First-principles data

As measured, unstrained RbSmO2 (R-3m) has a volume of 18.23 Å³/atom (diffraction). Within PBEsol, RbSmO2 [R-3m] (-0.75% uniaxial strain along [0001]) is found to have a mean atomic volume of 17.5 Å³ per atom.
Within rSCAN, Rh2AgGe [Fm-3m] is found to have a ΔH_f of -0.16 eV atom⁻¹.
TaNb₂Co₈Al [No. 160] (without spin polarization) was studied in PBEsol, where its mean atomic volume equals 12.0 Å³ per atom.
HgIn2O4 [Fd-3m] was studied in r2SCAN, where its bulk elastic modulus equals 141 GPa.
HfTi₂Ta₂N₅ [No. 166] was studied in HSE06, where its ΔH_f equals -1.45 eV atom⁻¹.
Mg₂Ga₂S₂Se₃ [No. 164] was studied in SevenNet-l3i5+D3(BJ) (machine-learned potential), where its mean atomic volume equals 21.8 Å³ per atom.
Within PBEsol+DMFT, Mn₄NbPtC₂ [No. 71] is found to have a maximum long-time d-shell magnetic moment in the paramagnetic phase of 0.588 μB, a maximum equal-time d-shell moment of 2.041 μB and a mass enhancement m*/m of 1.626.
Within rVV10, C₄H₉NO₄Se [No. 7] (at 2 GPa) is found to have a calculated bandgap of 3.40 eV.
Within LDA, In2PSb [P-4m2] is found to have a frequency of the lowest Γ-point optical mode (negative values denote imaginary frequencies) of 32.21 cm^-1.
Within r2SCAN, PbHg₃Te₄ [No. 215] is found to have a G_Hill of 3.23 GPa, a modulus of elasticity (Hill average) of 9.41 GPa, a c11 of 41.72 GPa, a c12 of 31.83 GPa, a c44 of 2.42 GPa and an isotropic Poisson ratio (VRH) of 0.455.
CoAl2SO8 [Cmmm] (+1.6% biaxial strain in the (001) plane) was studied in r2SCAN (remark: doubtful: two programs disagree under PBEsol), where its E(ε) − E(0) equals 5.378 meV atom⁻¹.
Hf₂AlO₅ [No. 63] was studied in r2SCAN (remark: doubtful: two programs disagree under PBEsol), where its ΔH_f equals -3.45 eV atom⁻¹.
Within vdW-DF-cx, Hf₅Se₉Te [No. 156] (+2% (0001) biaxial strain) is found to have a density of states within about 0.4 eV of the Fermi energy of 0.178 states/eV per atom.
Within SG4, AuMg5Ga4 [R-3m] is found to have a density of states within about 0.2 eV of the Fermi energy of 0.387 states/eV per atom.
SrLi₂Ag [No. 63] was studied in PET-OMat-S (machine-learned potential), where its frequency of the lowest Γ-point optical mode (negative values denote imaginary frequencies) equals 42.41 cm^-1.
BaPbMnO₄ [No. 42] (using the BaCaMnO₄ cell parameters) was studied in HSE06, where its magnetization M equals 0.00 Bohr magnetons per atom.
Na2PtC6N6 [P-31m] (+1.5% biaxial strain in the (0001) plane, other dimensions held) was studied in r2SCAN, where its E(ε) − E(0) equals 0.495 meV atom⁻¹ and its average in-plane stress (tensile positive) equals 0.587 GPa.
FeN [I4/mmm] was studied in WC, where its density of states within about 0.4 eV of the Fermi energy equals 1.085 states/eV per atom and its max. atomic spin moment m_s equals 2.280 μB.
TiSi2-type RuAl₂ (+2% (001) biaxial strain) was studied in HSE06, where its calculated lowest direct band-gap energy E_dir equals 1.675 eV, its E(ε) − E(0) equals 12.14 meV atom⁻¹ and its average in-plane stress (tensile positive) equals 6.806 GPa.
Within r2SCAN, ZrIrNiSn [No. 160] (uniaxial strain ε = -1.2% along [112̄0]) is found to have a mean atomic volume of 16.7 Å³ per atom.
Within BEEF-vdW, K₃Rb₃H₄F₂ [No. 5] is found to have a m_e* of 0.67 m0.
Within PBEsol, Mg₇CdSi₄ [No. 215] ([110]–[001] shear strain: +1.5%) is found to have a calculated bandgap of 0.00 eV.
Ga2SiO5 [Pnma] was studied in MACE-MPA-0 (machine-learned potential), where its bulk elastic modulus equals 126 GPa.
Within PBEsol, Re₁₃Fe₃ [No. 38] is found to have a density of 19.39 g/cm3, a mean distance to the closest neighbouring atom of 2.630 Å, a unit cell dimension a of 7.618 Å, a unit cell dimension b of 7.618 Å, a unit-cell edge length c of 7.641 Å and an average nearest-neighbor distance at the 12-coordinate Re site of 2.703 Å.